DFT results

When tetragonal ErRh2Si2 [I4/mmm] is calculated with r²SCAN, the modulus of rigidity (G) is 96 GPa and the elastic modulus (E) is 243 GPa.
We ran r²SCAN on MgRu2O6 [P42/mnm] and found that its modulus of rigidity (G) is 86 GPa and its elastic modulus (E) is 226 GPa.
We ran r²SCAN on Pt5ZnP [P4/mmm] and found that its modulus of rigidity (G) is 80 GPa and its elastic modulus (E) is 216 GPa.
We ran r²SCAN on rhombohedral Ca2Rh3Sb [R-3m] and found that its modulus of rigidity (G) is 50 GPa and its elastic modulus (E) is 131 GPa.
We ran r2SCAN+U on trigonal Rb2Tl2V2O7 [P-3m1] and found that its modulus of rigidity (G) is 19 GPa and its elastic modulus (E) is 47 GPa.
When hexagonal Ba2CrVO6 [P6_3/mmc] is calculated with r2SCAN+U, the modulus of rigidity (G) is 92 GPa and the elastic modulus (E) is 227 GPa.
When tetragonal Ti4CoBi2 [I4/mcm] is calculated with r²SCAN, the modulus of rigidity (G) is 55 GPa and the elastic modulus (E) is 136 GPa.
We ran r²SCAN on tetragonal HfO2 and found that its modulus of rigidity (G) is 64 GPa and its elastic modulus (E) is 173 GPa. In experiments on HfO2 (P21/c), the shear modulus is 109.2 GPa (powder, sonic resonance at room temperature) and the Young's modulus is 283.6 GPa (powder, sonic resonance at room temperature).
We ran r²SCAN on tetragonal YMnB [P4/nmm] and found that its modulus of rigidity (G) is 53 GPa and its elastic modulus (E) is 130 GPa.
We ran r2SCAN+rVV10 on rock-salt ZrC [Fm-3m] and found that its modulus of rigidity (G) is 174 GPa and its elastic modulus (E) is 418 GPa. Experiment gives it a shear modulus of 166 GPa (isotropic average) and a Young's modulus of 400 GPa (298 K).
When monoclinic RbNa7Co2O6 [C2/m] is calculated with r2SCAN+U, the modulus of rigidity (G) is 22 GPa and the elastic modulus (E) is 58 GPa.
We ran r2SCAN+rVV10 on trigonal BiSb2Te3 [P-3m1] and found that its modulus of rigidity (G) is 21 GPa and its elastic modulus (E) is 52 GPa.
When trigonal BiSb2S3 [P-3m1] is calculated with r2SCAN+rVV10, the modulus of rigidity (G) is 20 GPa and the elastic modulus (E) is 51 GPa.
We ran r²SCAN on TiTcSn4 [I422] and found that its modulus of rigidity (G) is 69 GPa and its elastic modulus (E) is 172 GPa.
We ran r2SCAN+rVV10 on Hf2Sn [P63/mmc] and found that its modulus of rigidity (G) is 63 GPa and its elastic modulus (E) is 162 GPa.
We ran PBEsol on hexagonal ScPtSn [P-62c] and found that its modulus of rigidity (G) is 62 GPa and its elastic modulus (E) is 161 GPa.
When cubic NaPaO3 [Pm-3m] is calculated with r²SCAN, the modulus of rigidity (G) is 60 GPa and the elastic modulus (E) is 158 GPa.
When monoclinic ZnWO4 is calculated with r2SCAN+rVV10, the modulus of rigidity (G) is 60 GPa and the elastic modulus (E) is 161 GPa.
When Cr3MnAl2 [P4/mmm] is calculated with r²SCAN, the modulus of rigidity (G) is 97 GPa and the elastic modulus (E) is 216 GPa.
We ran r2SCAN+rVV10 on monoclinic Sc2NiAs [P2_1/m] and found that its modulus of rigidity (G) is 63 GPa and its elastic modulus (E) is 157 GPa.
When monoclinic LiSiS2 [P2/m] is calculated with r2SCAN+rVV10, the modulus of rigidity (G) is 27 GPa and the elastic modulus (E) is 67 GPa.
When TiAlGe [Cmcm] is calculated with r²SCAN, the modulus of rigidity (G) is 83 GPa and the elastic modulus (E) is 202 GPa.
We ran r²SCAN on monoclinic Ca2MgWO6 [P2_1/c] and found that its modulus of rigidity (G) is 87 GPa and its elastic modulus (E) is 219 GPa.
When tetragonal ordered Mg0.2Zn0.8Se [I-4] is calculated with r²SCAN, the modulus of rigidity (G) is 27 GPa and the elastic modulus (E) is 70 GPa.
When cubic V7Pt [Im-3m] is calculated with r²SCAN, the modulus of rigidity (G) is 57 GPa and the elastic modulus (E) is 156 GPa.
We ran r²SCAN on La2ZnFeO6 [C2/m] and found that its modulus of rigidity (G) is 59 GPa and its elastic modulus (E) is 158 GPa.
When hexagonal Ti3SnN2 [P6_3/mmc] is calculated with r²SCAN, the modulus of rigidity (G) is 101 GPa and the elastic modulus (E) is 257 GPa.
We ran r2SCAN+rVV10 on Hg2Sn2Sb3As [C2] and found that its modulus of rigidity (G) is 20 GPa and its elastic modulus (E) is 54 GPa.
When tetragonal LiCuIn2Te4 [I-4] is calculated with r2SCAN+rVV10, the modulus of rigidity (G) is 16 GPa and the elastic modulus (E) is 42 GPa.
When C14 TiMn2 is calculated with r²SCAN, the modulus of rigidity (G) is 93 GPa and the elastic modulus (E) is 206 GPa. In experiments on it, the Young's modulus is 217 GPa (micro-indentation at room temperature).
When monoclinic Ba2V3O9 [P2_1] is calculated with r2SCAN+U, the modulus of rigidity (G) is 31 GPa and the elastic modulus (E) is 77 GPa.
We ran r²SCAN on tetragonal YIr3P [I4mm] and found that its modulus of rigidity (G) is 83 GPa and its elastic modulus (E) is 221 GPa.